DFT results

compound  space group  system  observed  functional  remark  top zone-centre optical mode [cm-1]
Na2FeC5N6H4O3  Pnnm  -3% biaxial strain in the (001) plane, other dimensions held  unstrained Na2FeC5N6H4O3 (Pnnm): highest zone-centre phonon 3630 cm⁻¹ (FTIR)  r2SCAN  without LO-TO splitting  3794
Pt3 S1 Se1 Tl2  R3m, No. 160  -  -  PBEsol  without LO-TO splitting  344
Ge1 Ir2 P1 Y1  I4mm, No. 107  -  -  MACE-MPA-0 (machine-learned potential)  without LO-TO splitting  361
Ba6IrO  P-31m  -  -  PBEsol  without LO-TO splitting  197
intermetallic FePt6Cu  P4/mmm, No. 123  -  -  PBEsol  without LO-TO splitting  209
intermetallic MnRh2In  P4/mmm, No. 123  +2% biaxial strain in the (001) plane  -  SevenNet-0 (machine-learned potential)  without LO-TO splitting  208
CaAlGe  P-6m2  -  -  PBEsol  without LO-TO splitting  376
ScPt2Au  P4/mmm  -  -  PBEsol  without LO-TO splitting  222